First-principles data

1. Zr3Ag (space group Pm-3m), -0.5% biaxial strain in the (001) plane: PBEsol ρ_calc 7.753 g/cm^3, average distance from each atom to its closest neighbor 3.056 Å, shortest center-to-vertex distance in the Ag coordination polyhedron 3.056 Å, longest Ag–X distance (X = first-shell neighbor) 3.075 Å, perpendicular strain ε_⊥ along the (001) normal 0.676 %
2. Sr2ZrSnO6 (space group I4/m): rev-vdW-DF2 (remark: doubtful: it includes the strain energy of another functional's geometry) energy relative to the Amm2 phase -47.93 meV atom⁻¹
3. CoNi4Si10 (space group R-3m), -0.75% uniaxial strain along [0001]: GFN1-xTB (tight binding) V/N 15 A^3/atom
4. Pb3ZrHf2O9 (space group Pmm2), on the lattice of Pb3ZrTi2O9: HSEsol calculated E_gap 3.1 eV
5. La2CuTiS6 (space group Fm-3m): PBEsol formation energy -1.3 eV atom⁻¹
6. GaAl5P6 (space group Cm), +2% biaxial strain in the (100) plane: PBEsol hole effective mass (harmonic mean over directions) 0.319 m_0, strain energy 6.189 meV atom⁻¹, mean in-plane stress (negative in compression) 2.407 GPa
7. Co4Pt3Pd (space group Pmmm), at 4 GPa: PBEsol V/N 13 A^3/atom
8. chalcopyrite MgSnAs2 (space group I-42d): PBEsol V/N 28 A^3/atom
9. ScGa3Al2N6 (space group Cm): PBE V/N 12 A^3/atom
10. HfTiV2O8 (space group Cmm2), +1% biaxial strain in the (010) plane: r²SCAN V/N 11 A^3/atom
11. Rb2PdCl6 (rubidium hexachloropalladate(IV)) (space group Fm-3m), on the lattice of Cs2PdCl6: PBE average high-frequency dielectric constant 2.982, zero-frequency electronic refractive index (directional average) 1.727, birefringence (n_e − n_o) 0.000
12. InGa3N2As2 (space group Pm), at 12 GPa: PBE electronic DOS in a window of about ±0.2 eV centered on the Fermi energy 0.109 states/eV per atom
13. CoNi3Si8 (space group P4/mmm): GFN1-xTB (tight binding) (remark: doubtful: it relaxed to a cell whose proportions differ from the given one's by over 8%) V/N 15 A^3/atom
14. WRuN2 (space group P63/mmc): PET-MAD-S 1.6 (machine-learned potential) softest optical mode frequency at q = 0 (negative if unstable) 60.86 cm^-1
15. CdZnSe2 (space group P3m1): CHGNet 0.3.0 (machine-learned potential) energy relative to the R3m phase 0.60 meV atom⁻¹
16. YAl3O6 (space group R3): PET-OMAD-S (machine-learned potential) V/N 10 A^3/atom
17. rhombohedral BaTiO3 (space group R3m), -1.6% uniaxial strain along [0001]: PBEsol V/N 13 A^3/atom [measured: unstrained BaTiO3 (R3m): volume = 12.85 Å³/atom (diffraction)]
18. LiYV3O8 (space group P3m1): r²SCAN largest local spin magnetic moment μ_spin 1.010 Bohr magnetons
19. PbSiBr6 (space group C2): MACE-MPA-0+D3(BJ) (machine-learned potential) (remark: without LO-TO splitting) highest-frequency Γ mode without LO–TO splitting 324 cm^-1
20. Ti3AuC (space group Pm-3m): optB88-vdW bulk elastic modulus 175 GPa
21. Co (space group Fm-3m), -0.5% uniaxial strain along [110]: PET-OMat-S (machine-learned potential) strain energy 0.221 meV atom⁻¹, stress along the uniaxial loading direction (positive for tension) -1.323 GPa
22. In2SbF (space group P4/nmm): SevenNet-l3i5 (machine-learned potential) V/N 26 A^3/atom
23. w-boron nitride, +0.8% biaxial strain in the (11-20) plane: GLLB-SC CBM effective mass 0.43 m_0
24. ordered Rb0.5K0.5NbO3 (space group P4/mmm), +0.8% uniaxial strain along [001]: PBE CBM effective mass 0.37 m_0
25. Ba2RuNbO6 (space group P4/mmm): PBE formation energy -2.4 eV atom⁻¹
26. LaThW2B8 (space group Amm2), -0.75% biaxial strain in the (001) plane: PBEsol electronic DOS in a window of about ±0.4 eV centered on the Fermi energy 0.230 states/eV per atom, strain energy 2.105 meV atom⁻¹, mean in-plane stress (negative in compression) -4.156 GPa
27. PdAs2O6 (palladium(II) metaarsenate) (space group P-31m): PBE electronic DOS in a window of about ±0.2 eV centered on the Fermi energy 0.461 states/eV per atom
28. WCrO4 (space group Immm): LDA net magnetization 0.0 μ_B/atom
29. Co3NiGeSi3 (space group R3), +0.75% shear strain between [11-20] and [1-100]: PBEsol electronic DOS in a window of about ±0.2 eV centered on the Fermi energy 0.392 states/eV per atom, strain energy 0.214 meV atom⁻¹, τ 0.818 GPa
30. Li2TaNbO6 (space group R-3), -1.5% biaxial strain in the (0001) plane: PBE (remark: without LO-TO splitting) highest-frequency Γ mode without LO–TO splitting 875 cm^-1
31. Pd (palladium), +1% biaxial strain in the (001) plane: MS2 electronic DOS in a window of about ±0.2 eV centered on the Fermi energy 1.921 states/eV per atom, avg. Fermi velocity v_F 3.115 10⁵ m/s
32. ordered Zn0.5Cd0.5Sc2Se4 (space group C2): PBEsol formation energy -1.1 eV atom⁻¹